Calculated properties

At the DFT-HSE06 level, hexagonal ErInO3 (remark: 4f levels left out) shows a theoretical smallest valence-to-conduction band separation at the same k-point of 3.74 eV and a theoretical Eg^SOC of 3.47 eV. At the DFT-HSE06 level, Ag2HgSiSeS3 in #8 shows a theoretical smallest valence-to-conduction band separation at the same k-point of 1.58 eV and a theoretical Eg^SOC of 1.40 eV. At the DFT-HSE06 level, HgIn4Te2Se in #8 shows a theoretical smallest valence-to-conduction band separation at the same k-point of 1.00 eV and a theoretical Eg^SOC of 0.80 eV. According to DFT-HSE06, GeMoO4 in #109 has a theoretical smallest valence-to-conduction band separation at the same k-point of 1.10 eV and a density of 6.25 g/cm^3. According to DFT-HSE06, RbBi4Se7 in #12 has a theoretical smallest valence-to-conduction band separation at the same k-point of 1.43 eV and a theoretical Eg^SOC of 0.91 eV. At the HSEsol level, SrGa2Te4 in #66 shows a theoretical smallest valence-to-conduction band separation at the same k-point of 1.19 eV, a theoretical Eg^SOC of 0.81 eV, a density of 5.44 g/cm^3 and an energy above the convex hull of competing phases of -32 meV per atom. In the lab, SrGa2Te4 (I4/mcm) shows a band gap of 0.93 eV (powder, 295 K, diffuse reflectance). At the DFT-HSE06 level, rhombohedral bismuth(III) selenide in #166 shows a theoretical smallest valence-to-conduction band separation at the same k-point of 0.88 eV. In experiments on Bi2Se3 (R-3m), the band gap is 0.3 eV (quintuple-layer structure, ARPES). At the DFT-HSE06 level, In2Ga4O9 in #12 shows a theoretical smallest valence-to-conduction band separation at the same k-point of 3.62 eV and a theoretical Eg^SOC of 3.62 eV. At the DFT-HSE06 level, K2AuBi in #63 shows a theoretical smallest valence-to-conduction band separation at the same k-point of 1.58 eV. According to DFT-HSE06, SnP2Se6 in #146 has a theoretical smallest valence-to-conduction band separation at the same k-point of 1.57 eV. At the DFT-HSE06 level, Mg2SnGeP4 in #82 shows a theoretical smallest valence-to-conduction band separation at the same k-point of 2.27 eV. At the DFT-HSE06 level, MgCd3Te4 in #38 shows a theoretical smallest valence-to-conduction band separation at the same k-point of 1.91 eV and a theoretical Eg^SOC of 1.63 eV. According to DFT-HSE06, silver vanadium phosphorus oxide in #12 has a theoretical smallest valence-to-conduction band separation at the same k-point of 3.54 eV, a density of 5.17 g/cm^3 and an energy above the convex hull of competing phases of 2 meV per atom. At the DFT-HSE06 level, Cd3TeS2 in #43 shows a theoretical smallest valence-to-conduction band separation at the same k-point of 1.67 eV and a theoretical Eg^SOC of 1.56 eV. According to DFT-HSE06, Na2HgSnS4 in #82 has a theoretical smallest valence-to-conduction band separation at the same k-point of 2.57 eV. At the r2SCAN+U+rVV10 level, Mg4NiO4(OH)2 in #166 shows a theoretical smallest valence-to-conduction band separation at the same k-point of 4.30 eV. According to DFT-HSE06, 2H-SiC in P63mc has a theoretical smallest valence-to-conduction band separation at the same k-point of 5.06 eV. Experimentally, SiC (3C, F-43m) has a smallest direct gap of 6.0 eV (298 K). According to DFT-HSE06, K3Tl(TeO3)2 in #147 has a theoretical smallest valence-to-conduction band separation at the same k-point of 4.12 eV and a theoretical Eg^SOC of 3.44 eV. At the r2SCAN+rVV10 level, Ag2InGaTe2Se2 in #5 shows a theoretical smallest valence-to-conduction band separation at the same k-point of 0.65 eV. At the DFT-r2SCAN level, CaCuGe2O6 in #15 shows a theoretical smallest valence-to-conduction band separation at the same k-point of 1.10 eV and a theoretical Eg^SOC of 0.90 eV. At the DFT-r2SCAN level, ZnAlAsS in R3m shows a theoretical smallest valence-to-conduction band separation at the same k-point of 1.82 eV. According to r2SCAN+rVV10, Cs2NaInBr6 in Fm-3m has a theoretical smallest valence-to-conduction band separation at the same k-point of 2.47 eV. At the DFT-HSE06 level, Tb2SeF4 in #166 (remark: 4f levels left out) shows a theoretical smallest valence-to-conduction band separation at the same k-point of 4.33 eV and a theoretical Eg^SOC of 4.14 eV. According to DFT-HSE06, ZnInAlO4 in Cmcm has a theoretical smallest valence-to-conduction band separation at the same k-point of 3.51 eV and a theoretical Eg^SOC of 3.34 eV.